Crystal  Symmetry  System  lab value  Functional  Remark  Result
Bi12SnO20  I23  interstitial Ag  -  the study of a defect (r2SCAN, against HSE06's band edges)  -  formation energy of the defect with the Fermi level at mid-gap, under growth conditions that favour it 1.87 eV; interstitial formation energy at mid-gap (elemental reference) 1.87 eV
orthorhombic AgGe2Te3  Immm  (103) facet  -  RPBE  -  CO adsorption energy using the revised PBE functional of Hammer, Hansen and Nørskov -0.01 eV
tetragonal LiSr2Nb3O10  I-4m2  -  -  r²SCAN  -  density ρ 4.82 g/cm^3; energy above the lowest-energy combination of other phases 38 meV atom⁻¹; cohesion energy 6.35 eV per atom
rhombohedral Ba2CuO2Br  R-3m  -  -  r²SCAN  -  depth of the in-gap state of the self-trapped hole 1.07 eV; self-trapping energy of the hole polaron 0.48 eV
hexagonal LaCu2  P6/mmm  -  volume 20.76 Å³/atom (diffraction)  r²SCAN  -  average volume per atom 21 Å³/atom
cubic Ru2CrGe  Fm-3m  (211) facet  -  r²SCAN  -  surface energy per unit area 2.8 J/m²
tetragonal Ag2HgSiSe4  I-42m  -  -  r2SCAN+rVV10, harmonic  -  lowest Γ-point optical phonon frequency (r2SCAN, negative if imaginary) 8 1/cm; largest vibrational wavenumber at the Brillouin-zone centre (r2SCAN, LO shift omitted) 411 1/cm; min. cell-doubling phonon freq. (r2SCAN, imaginary as negative) -13 1/cm; largest-magnitude imaginary frequency in the r2SCAN phonon spectrum (shown as negative, 0 if none) -13 1/cm; maximum phonon frequency (r2SCAN) 425 1/cm
monoclinic cesium tungstate  C2/m  (11-1) facet  -  r2SCAN+rVV10  -  surface energy per unit area 0.3 J/m²
monoclinic titanium trisulfide  P2_1/m  -  density 3.25 g/cm³ (x-ray)  optB86b-vdW  -  density ρ 3.25 g/cm^3; energy above the lowest-energy combination of other phases -42 meV atom⁻¹
In2SnO5  Cmcm  (110) surface  -  r²SCAN  -  IP 6.7 eV
orthorhombic silver sulphide  Cmcm  -  Ag2S (α): formation enthalpy -32.6 kJ/mol, or -0.113 eV/atom (298.15 K)  r2SCAN+rVV10  -  E_f -0.1 eV per atom
cubic La3MgN  Pm-3m  (100) facet  -  the study of adsorption in HSE06+D4 (starting from r2SCAN's structures)  on one of two sides that nearly tie  ΔE_ads of H (HSE06-D4) -0.98 eV
tetragonal Mg24HgZn4Ni3O32  I4/mmm  -  -  r2SCAN+U  -  bulk modulus B_0 171 GPa
CaAl2O4  P21/m  -  -  r²SCAN  -  magnetic moment 0.0 Bohr magnetons per atom
tetragonal TmCoB  P4/nmm  -  -  RPA on RPBE's orbitals, for r2SCAN's lowest face  -  E_surf (RPA) 1.03 J/m²
slaked lime-II  -  -  -  r²SCAN  -  electronic contribution to the dielectric constant from r2SCAN 2.78